Simulation summary

DFT-r2SCAN predicts that tetragonal Sr5MnO7 (P4/mmm) has an atomic volume of 15 Å^3/atom.
DFT-PBE gives Ag2MnTeO6 (Imm2) a max. atomic moment of 2.19 μ_B, a μ_0M_s of 0.00 T and an energy of the lowest non-ferromagnetic order relative to the ferromagnetic state of -23 meV per magnetic atom.
r2SCAN+U+rVV10 predicts that monoclinic Na2CrCl4 (P2_1/c) has a net spin moment of 0.0 μ_B/atom.
DFT-PBE gives tetragonal Sc3Al8Si (P4/mmm) a net spin moment of 0.0 μ_B/atom.
r2SCAN+U gives AgMo3O6(PO4)2 (P21/m) a calculated minimum direct energy gap of 1.94 eV.
DFT-HSE06 predicts that Sr2Lu2O5 (Cmcm) has a calculated band gap of 4.9 eV.
DFT-PBE gives cubic Na3SbTe4 (P-43m) an E_f of -0.5 eV/atom.
DFT-HSE06 gives orthorhombic K2HgTe2 (Ibam) a calculated minimum direct energy gap of 2.06 eV.
DFT-r2SCAN gives Cr(SO4)F (I-4) a net spin moment of 0.0 μ_B/atom.
r2SCAN+rVV10 predicts that tetragonal Ca2Cr2Si2C (I4/mmm) has a crystallographic density D_x of 3.49 g/cm³, a cohesive energy (E_coh) of 4.51 eV/atom and a DOS at the Fermi level of 0.42 per eV per atom.
DFT-PBE gives Li3Cr5Te8 (P-3m1) an E_f of -0.4 eV/atom.
DFT-r2SCAN predicts that orthorhombic NbNiIr (Pmmn) has a calculated band gap of 0.0 eV.
DFT-r2SCAN gives orthorhombic LaIr2B2 (Fddd) a calculated band gap of 0.0 eV.
r2SCAN+rVV10 gives tetragonal CaMnNi4As4 (I-4m2) an E_f of -0.4 eV/atom.
r2SCAN+D4 predicts that NO2Br (Pmmn) has a net spin moment of 0.0 μ_B/atom.
DFT-PBE gives rhombohedral barium fluorozirconate (R-3) an atomic volume of 16 Å^3/atom. When BaZrF6 (Cmme) is measured, the volume is 15.02 Å³/atom (293 K, diffraction).
DFT-HSE06 gives monoclinic Ga7Te8I5 (Pm) a calculated minimum direct energy gap of 0.97 eV.
r2SCAN+rVV10 gives monoclinic RbNaB2O4 (P2_1/m) a K_0 of 44 GPa.
a study of an altermagnet's splitting in HSE06 (with r2SCAN's k-mesh correction) predicts that monoclinic CoCrO(AsO4) (C2/c) (remark: from a coarse k-mesh) has an average altermagnetic spin splitting (HSE06) of 0.087 eV.
DFT-HSE06 predicts that monoclinic NiMnS2 (Cm) has a calculated minimum direct energy gap of 2.58 eV and a crystallographic density D_x of 3.99 g/cm³.
HSEsol predicts that orthorhombic K2Li3InTe4 (Ibam) has a net spin moment of 0.0 μ_B/atom.
r2SCAN+U predicts that tetragonal AuV2F3 (I4/mmm) has a crystallographic density D_x of 5.88 g/cm³, an E_compound − E_competing phases of 665 meV/atom and a DOS at the Fermi level of 0.64 per eV per atom.
r2SCAN+U+rVV10 gives orthorhombic MnTcBr6 (Imm2) an E_f of -0.8 eV/atom.
r2SCAN+rVV10 gives tetragonal KTcO2F (P4/mmm) a net spin moment of 0.0 μ_B/atom.